Crystal & Symmetry & Method & Cell volume per atom [Å3/atom] & experimental value \\
\hline
HfZrS4 & #10 & optB88-vdW & 22.6 & - \\
VW2Si6 & #69 & DFT (PBE) & 13.5 & - \\
Al3In & #221 & PET-MAD-S 1.6 (machine-learned potential) & 18.3 & - \\
Sn3Si5 & #215 & DFT (PBE) & 25.8 & - \\
MgAl4 & #12 & DFT (PBEsol) & 17.3 & - \\
Hf6Co3NiSi6 & #8 & SevenNet-l3i5 (machine-learned potential) & 15.2 & - \\
alpha-gold monoselenide & - & PBE+D3(BJ) & 23.0 & volume = 23.11 Å³/atom (diffraction) \\
Cs2PbSnCl6 & Fm-3m & r2SCAN meta-GGA & 35.4 & - \\
MnZnS2 & #123 & DFT-LDA & 14.9 & - \\
PtPdGeSi & #11 & DFT (PBE) & 16.0 & - \\
TaAsO5 & #15 & DFT (PBEsol) & 13.8 & - \\
CdI2-type nickel dioxide & - & PBE+D3(BJ) & 10.1 & - \\